First-principles data

r²SCAN+rVV10 predicts that C6H3ONCl4 (P-1, no. 2) has a nearest neighbours (H–N) of 1.02 Å, a nearest neighbours (C–H) of 1.08 Å, a nearest neighbours (C–O) of 1.22 Å, a nearest neighbours (C–N) of 1.34 Å, a nearest neighbours (C–C) of 1.39 Å and a nearest neighbours (C–Cl) of 1.71 Å.

r²SCAN+rVV10 predicts that (N2H6)Br2·2H2O (P21/c, no. 14) has a quadrupole coupling size (O) of 7.44 MHz, a highest NQR line (O) of 2.01 MHz, a field gradient Vzz (Br) of -2.67 ×10²¹ V/m², a field gradient's asymmetry (Br) of 0.44, a quadrupole coupling size (Br) of 19.9 MHz and a highest NQR line (Br) of 10.3 MHz.

DFT (r2SCAN) predicts that Zr5In4 (P63/mcm) has a formation energy of -0.4 eV per atom.

r²SCAN+U+rVV10 gives CsKVCl6 (Cm, no. 8) a hole mass (at 4° from c) of 2.9 m_e, a hole mass (at 4° from the normal to the bc plane) of 3.4 m_e and a hole mass (along b) of 3.9 m_e.

DFT (r2SCAN) predicts that Sc4RhPdGa2 (R-3m) has a nearest neighbours (Sc–Rh) of 2.82 Å, a nearest neighbours (Sc–Ga) of 2.85 Å and a nearest neighbours (Sc–Pd) of 2.87 Å.

hybrid DFT (HSE06) gives Tl3NpBr2F6 (P-3m1, no. 164) a calculated least direct gap of 1.14 eV.

r²SCAN+rVV10 gives CaBi2O4 (C2/m) a quadrupole coupling size (Bi) of 562 MHz and a highest NQR line (Bi) of 92.9 MHz.

r²SCAN+U predicts that CaVP2O7 (P21/c, no. 14) has a volume of 12 Å³ per atom.

r²SCAN+U gives SrAgNiF6 (P21/c, no. 14) an elastic constant (C44) of 27.8 GPa, an elastic constant (C55) of 34.6 GPa, an elastic constant (C66) of 19.0 GPa, an elastic constant (C15) of 5.9 GPa, an elastic constant (C25) of -0.4 GPa and an elastic constant (C35) of 13.8 GPa.

r²SCAN+rVV10 shifted to the HSE06 gap predicts that Fr4HgAs2 (R-3m, no. 166) has a refractive index at long wavelengths of 2.48, an electronic permittivity of 6.14, a refractive index at 589 nm of 3.20, a birefringence at long wavelengths of 0.409, a birefringence at 589 nm of 0.705 and an onset of direct absorption at 1 per μm of 1.91 eV.

r²SCAN+SOC predicts that Rb2Cd2(SO4)3 (P213) has a valence spin splitting of 1 meV and a conduction spin splitting of 0.00 meV.

r²SCAN+rVV10 predicts that C15H15N3O2 (P-1, no. 2) has an electrons per atom (filled shells, N 2p) of 3.1 and a band centre from the valence band top (filled shells, N 2p) of -4.91 eV.

DFT (r2SCAN) gives Co3Ni7 (C2/m, no. 12) a plasma frequency of 6.51 eV, a rms Fermi velocity of 4.44 ×10⁵ m/s, a resistivity times mean free path of 7.23 ×10⁻¹⁶ Ω m², a lowest plasma frequency of 6.26 eV, a highest plasma frequency of 6.78 eV and a resistivity times mean free path along best axis of 6.33 ×10⁻¹⁶ Ω m².

hybrid DFT (HSE06) predicts that ScVO4 (P2/c, no. 13) has a calculated least direct gap of 3.55 eV and a calculated band gap with spin-orbit coupling of 3.38 eV. When ScVO4 (I41/amd) is measured, the optical gap is 3.49 eV (77 K, lowest band of the luminescence excitation spectrum).

r²SCAN+U predicts that CuCoF5 (C2/c, no. 15) has a distance to the next valence band of its spin of 0.30 eV.

r²SCAN+rVV10 predicts that Na3Ca2PaSe6 (C2/m, no. 12) has an electron density of states mass of 23 m_e, an effective density of conduction states at 300 K of 2.8e+21 per cm³, a distance to the next conduction band of 0.14 eV, a hole mass of 2.2 m_e, a hole density of states mass of 5.9 m_e and an effective density of valence states at 300 K of 3.6e+20 per cm³.

hybrid DFT (HSE06) gives Mg5SeS4 (I4/mmm, no. 139) a calculated band gap of 3.5 eV.

DFT (r2SCAN) predicts that Pt2RhSb (Cmmm, no. 65) has a volume of 16 Å³ per atom.

DFT (r2SCAN) gives GdAlH6 (R-3m, no. 166) an electron effective mass of 0.42 electron masses.

r²SCAN shifted to the HSE06 gap predicts that NaZnPuO5 (C2/c, no. 15) has a refractive index at long wavelengths of 2.19, an electronic permittivity of 4.81, a refractive index at 589 nm of 2.35, a birefringence at long wavelengths of 0.027, a birefringence at 589 nm of 0.088 and a Abbe number of 8.3.

r²SCAN+rVV10 shifted to the HSE06 gap gives C6H4O2N2 (P-1, no. 2) a refractive index at 589 nm (at 26° from b) of 1.49, a refractive index at 589 nm (at 40° from a) of 2.18 and a refractive index at 589 nm (at 51° from a) of 2.57.

r²SCAN shifted to the HSE06 gap gives Sr2NiN2 (I4/mmm) a refractive index at long wavelengths of 2.40, an electronic permittivity of 5.76, a refractive index at 589 nm of 2.63, a birefringence at long wavelengths of 0.463, a birefringence at 589 nm of 0.596 and an onset of direct absorption at 1 per μm of 2.81 eV.

r²SCAN+rVV10 predicts that C18H22MgO14 (P-1, no. 2) has an electrons per atom (filled shells, H 1s) of 0.5, a band centre from the valence band top (filled shells, H 1s) of -6.45 eV, an electrons per atom (filled shells, C 2p) of 2.6, a band centre from the valence band top (filled shells, C 2p) of -5.08 eV, an electrons per atom (filled shells, O 2p) of 4.8 and a band centre from the valence band top (filled shells, O 2p) of -4.26 eV.

DFT (r2SCAN) predicts that CsY(BH4)4 (I41/a, no. 88) has a calculated band gap of 6.5 eV.

r²SCAN+U+rVV10 gives PbMgMnCl6 (P-31c) a hole mass (in the ab plane) of 2.0 m_e and a hole mass (along c) of 4.5 m_e.

DFT (r2SCAN) gives Au2Zn3 (Fdd2, no. 43) a states at Fermi level with spin-orbit coupling of 0.23 per eV per atom.

DFT (r2SCAN) predicts that RhPdZn6 (P4/mmm) has a unscreened plasma energy of free electrons of 7.31 eV, a least unscreened plasma energy over polarisations of 7.14 eV, a lowest plasmon of 14.27 eV, a plasmonic quality −ε1/ε2 at 633 nm of 1.4, a sunlight absorbed by an opaque piece of 28 % and a daylight through a 10 nm film of 50 %.

DFT (r2SCAN) predicts that SrIrAl (Pbcm, no. 57) has a formation energy of -0.6 eV per atom.

DFT (r2SCAN) predicts that Hf3Zr3TiN8 (R-3m, no. 166) has a mean Bader charge (Hf) of 2.22 e, a mean Bader charge (Zr) of 2.09 e, a mean Bader charge (Ti) of 1.98 e and a mean Bader charge (N) of -1.86 e.

DFT (r2SCAN) predicts that Ni2Rh (Cmcm, no. 63) has a resistivity times mean free path along worst axis of 10.6 ×10⁻¹⁶ Ω m² and a spin polarisation of current of 10 %.

DFT (r2SCAN) gives Sc2Mn4Zn3C3 (C2/c) a mean Bader basin volume (Sc) of 10.5 Å³, a mean Bader basin volume (Mn) of 10.7 Å³, a mean Bader basin volume (Zn) of 17.1 Å³ and a mean Bader basin volume (C) of 10.9 Å³.

DFT (r2SCAN) gives BaAuPuS3 (Cmcm, no. 63) an electrons per atom (filled shells, Ba 5p) of 6.0, a band centre from the valence band top (filled shells, Ba 5p) of -13.79 eV, an electrons per atom (filled shells, Au 5d) of 9.5, a band centre from the valence band top (filled shells, Au 5d) of -4.71 eV, an electrons per atom (filled shells, Pu 6d) of 2.2 and an electrons per atom (filled shells, Pu 5f) of 5.4.